Sn2CGe [P-4m2] / rev-vdW-DF2 / volume: 23.0 Å³/atom
face-centered cubic elemental potassium / r2SCAN+rVV10 / volume: 74.8 Å³/atom [experiment: K (Im-3m): volume = 75.62 Å³/atom (diffraction)]
GaB₇P₈ [Pmm2] / GFN1-xTB (tight binding) / volume: 17.6 Å³/atom
Nb₂Zr₂HfO₁₀ [R3̄m] / SevenNet-0 (machine-learned potential) / volume: 11.0 Å³/atom
silver bismuth sulphide [R3̄m], initialized in the R3̄m phase / PET-OMat-S (machine-learned potential) / volume: 22.6 Å³/atom [experiment: AgBiS2 (P-3m1): volume = 22.79 Å³/atom (diffraction)]
Si₈CGe₇ [C2], +1.5% equibiaxial strain in (001) / PBEsol / volume: 20.0 Å³/atom
WSSe [P3̄m1] / PBE+D3(BJ) / volume: 18.6 Å³/atom
Sn₂SiGe₃ [P3m1], +1% equibiaxial strain in (0001) / LDA / volume: 25.3 Å³/atom